{"formula": "ordered Cd₀.₄Hg₀.₄Zn₀.₂Se₀.₆S₀.₄", "sg": "Cm, No. 8", "case": "-1% biaxial strain in the (100) plane", "xc": "r²SCAN", "V/N [Å3/atom]": 26}
{"formula": "TaAsSe", "sg": "P4/nmm, No. 129", "xc": "r²SCAN", "V/N [Å3/atom]": 19}
{"formula": "CaF₂", "sg": "P6₃/mmc, No. 194", "xc": "r²SCAN", "V/N [Å3/atom]": 12, "experimental value": "CaF2 (Fm-3m): volume 13.58 Å³/atom (diffraction)"}
{"formula": "Ag3Al5", "sg": "Pmmm", "xc": "EAM (force field)", "V/N [Å3/atom]": 17}
{"formula": "ordered Mg₀.₅Zn₀.₅GaAlO₄", "sg": "Imm2, No. 44", "case": "-1.5% biaxial strain in the (001) plane", "xc": "evGW0@r2SCAN", "calculated bandgap energy [eV]": 6.5}
{"formula": "ordered NbW₀.₅Mo₀.₅Se₄", "sg": "Pmm2, No. 25", "case": "+2.25% uniaxial strain along [100]", "xc": "LDA", "electronic density of states near the Fermi level (within about 0.4 eV) [states/eV per atom]": 0.425}
{"formula": "AgSbS2", "sg": "Pnma", "case": "-0.5% biaxial strain in the (010) plane", "xc": "PBEsol", "V/N [Å3/atom]": 22, "experimental value": "unstrained AgSbS2 (C2/c): volume 23.17 Å³/atom (diffraction)"}
{"formula": "Rh₂AgGe", "sg": "Pm3̄m, No. 221", "xc": "HISS+SOC", "electronic density of states near the Fermi level (within about 0.4 eV) [states/eV per atom]": 0.308}